Calculations on 4H-Ge (P63/mmc) (-4.5% biaxial strain in the (0001) plane, other dimensions held) with Tersoff (force field) (remark: without LO-TO splitting) yield a highest optical phonon frequency at Γ of 376 cm-1. Experiment gives unstrained Ge (Fd-3m) a highest zone-centre phonon of 301 cm⁻¹ (Raman spectroscopy).
With SCAN, we obtain for rhombohedral NiCu4 (R-3m, #166) a density of states within about 0.2 eV of the Fermi energy of 0.452 states/eV per atom.
With DFT-PBEsol, we obtain for monoclinic W3Mo2Si10 (C2/m, #12) ([001] axis strained uniaxially by -0.5%) a maximum first-shell Si–neighbour separation r_max of 2.625 Å and a mean ε_trans of 0.094 %.
With DFT-PBEsol, we obtain for hexagonal zirconium nitride (P6_3/mmc, #194) ((0001) plane strained biaxially by -4.5%) an average volume per atom of 11.1 A^3/atom. Experiment gives unstrained ZrN (Fm-3m) a volume of 11.99 Å³/atom (diffraction).
With r²SCAN+SOC, we obtain for hexagonal SrMg2 (P6_3/mmc, #194) a density of states within about 0.4 eV of the Fermi energy of 0.659 states/eV per atom.
With PET-OMat-S (machine-learned potential), we obtain for cubic iron (Im-3m, #229) a shear modulus (VRH average) of 81.40 GPa, a polycrystalline Young's modulus (Hill) of 199.9 GPa, a stiffness matrix element C11 of 203.6 GPa, a stiffness matrix element C12 of 81.94 GPa and a stiffness matrix element C44 of 98.91 GPa. In experiments on it, the shear modulus is 81.6 GPa (293 K), the Young's modulus is 211 GPa (bcc), the C11 is 231.4 GPa (bcc, single crystal, 298 K), the C12 is 141 GPa (α, bcc, single crystal, 298 K) and the C44 is 112 GPa (bcc, single crystal, 298 K).
With DFT-r2SCAN, we obtain for tetragonal TaMoC2 (P4/mmm, #123) a lattice constant a of 3.123 Å, a unit-cell edge length c of 4.423 Å, a ρ of 11.58 g/cm^3 and a mean distance to the closest neighbouring atom of 2.208 Å.
Calculations on HfTaNbN3 (I4mm) with PET-OMat-S (machine-learned potential) yield an average volume per atom of 11.3 A^3/atom.
With PET-OMat-S (machine-learned potential), we obtain for monoclinic Mo2CoS4 (C2/m, #12) ((010) plane strained biaxially by +2%) a total energy per atom referenced to zero strain of 7.398 meV/atom and an average in-plane stress (tensile positive) of 3.738 GPa.
With TPSS, we obtain for Pb3SiC2 (P3m1) a calculated band gap E_g of 0.00 eV.
With DFT-PBEsol, we obtain for trigonal MnNiSbI (P3m1, #156) a calculated band gap E_g of 0.00 eV.
Calculations on tetragonal NaGaSe2 (I4/mcm, #140) with DFT (LDA) yield an average volume per atom of 21.4 A^3/atom.
With DFT-r2SCAN, we obtain for hexagonal hafnium silicate (P-6m2, #187) ((10-10) plane strained biaxially by -1%) an average volume per atom of 22.8 A^3/atom. Experimentally, unstrained HfSiO4 (I41/amd) has a volume of 10.73 Å³/atom (diffraction).
Calculations on monoclinic Ru2Co2CuAl3 (P2/m, #10) ((001) plane strained biaxially by +1.5%) with DFT-PBE yield a maximum first-shell Co–neighbour separation r_max of 2.553 Å and a strain perpendicular to the (001) plane of -1.572 %.
Calculations on Li4Ti3Cr2O12 (P-1) with PBE+U yield a formation energy of -2.77 eV/atom.
With DFT-PBEsol, we obtain for tetragonal Cd5OSe4 (I4/mmm, #139) a ρ of 7.118 g/cm^3, a mean distance to the closest neighbouring atom of 2.554 Å, a lattice constant a of 3.906 Å, a unit-cell edge length c of 27.33 Å and a mean radius of the first coordination shell around the cadmium site of 2.717 Å.
Calculations on trigonal GeBi4Te7 (P-3m1, #164) with rev-vdW-DF2 yield a lattice constant a of 4.390 Å, a unit-cell edge length c of 23.98 Å, a ρ of 7.476 g/cm^3 and a mean distance to the closest neighbouring atom of 3.083 Å. As measured, GeBi4Te7 (P-3m1) has a = 4.352, c = 23.925 Å (hexagonal) and a density of 7.638 g/cm³ (trigonal, from X-ray cell).
With DFT-PBE, we obtain for TiWO5 (Amm2) (remark: doubtful: it includes the strain energy of another functional's geometry) a formation energy of -2.44 eV/atom.
With HSE06@PBE, we obtain for monoclinic Na3LiNb4O12 (C2, #5) ((001) plane strained biaxially by +0.75%) a calculated band gap E_g of 5.70 eV.
Calculations on orthorhombic Mg2Zn3O5 (Imm2, #44) ((010) plane strained biaxially by +3%, remaining dimensions unchanged) with DFT-PBEsol yield a directionally averaged hole effective mass (harmonic mean) of 1.204 m0, a total energy per atom referenced to zero strain of 18.89 meV/atom and an average in-plane stress (tensile positive) of 8.301 GPa.
Calculations on tetragonal LaIrP (I4_1md, #109) ((110) plane strained biaxially by -0.75%) with DFT-r2SCAN yield a lowest zone-center optical phonon frequency (negative if imaginary) of 80.97 cm-1.
Calculations on ScAlN2 (R-3m) with DFT-PBEsol (remark: doubtful: it includes the strain energy of another functional's geometry) yield a formation energy of -1.66 eV/atom.
Calculations on monoclinic LiCr2Te2O10 (C2/m, #12) with PBE+U yield a total magnetic moment per atom of 0.33 μ_B/atom.
Calculations on Al8As7Sb (Pm) (+2% biaxial strain in the (001) plane) with DFT-PBEsol yield a lattice constant a of 9.863 Å, a lattice parameter b of 4.132 Å, a unit-cell edge length c of 9.507 Å, a ρ of 3.699 g/cm^3, a mean distance to the closest neighbouring atom of 2.485 Å and a minimum first-shell distance around Sb of 2.612 Å.